* hexagonal cobalt monosilicide (CoSi) (space group P6₃/mmc): PBEsol density 5.017 g/cc, mean nearest-neighbour distance 2.220 angstrom, a 3.871 angstrom, c 4.440 angstrom, minimum distance from Co to any other atom 2.220 angstrom; vs experimental value: CoSi (cubic, P213): density = 6.6 g/cm³
* monoclinic Mo₃W (space group C2/m), R3̄m ordered phase: PBEsol density 12.72 g/cc, mean nearest-neighbour distance 2.710 angstrom
* PtRuGeSi (space group Pmn21): PBE density 10.91 g/cc, mean nearest-neighbour distance 2.479 angstrom, a 3.268 angstrom, lattice constant b 5.701 angstrom, c 6.484 angstrom, mean Ru-site bond distance (CN = 10) 2.716 angstrom
* tetragonal HgSWO₆ (space group P4̄2₁m): rev-vdW-DF2 density 6.809 g/cc, mean nearest-neighbour distance 1.771 angstrom, a 5.477 angstrom, c 8.334 angstrom, mean S-site bond distance (CN = 4) 1.963 angstrom
* cubic sodium disulfide (NaS) (space group Fm3̄m): PBEsol density 2.091 g/cc, mean nearest-neighbour distance 2.796 angstrom, a 5.592 angstrom, minimum distance from Na to any other atom 2.796 angstrom; vs experimental value: NaS (α, Na2O2 type, P-62m): density = 2.01 g/cm³
* tetragonal Cu₂CdO₃ (space group I4̄m2): PBE density 6.237 g/cc, mean nearest-neighbour distance 2.029 angstrom, a 3.657 angstrom, c 11.45 angstrom, mean Cu-site bond distance (CN = 4) 1.990 angstrom
* gamma-Ge3N4 (space group Fd-3m): PBE density 6.337 g/cc, mean nearest-neighbour distance 1.945 angstrom, a 8.312 angstrom, minimum distance from Ge to any other atom 1.918 angstrom; vs experimental value: density = 6.57 g/cm³ (γ, spinel), a = 8.213 Å (powder, X-ray diffraction)
* LaZn2B (space group P6222): PBE density 6.116 g/cc, mean nearest-neighbour distance 2.367 angstrom, a 5.448 angstrom, c 8.888 angstrom, mean Zn-site bond distance (CN = 2) 2.134 angstrom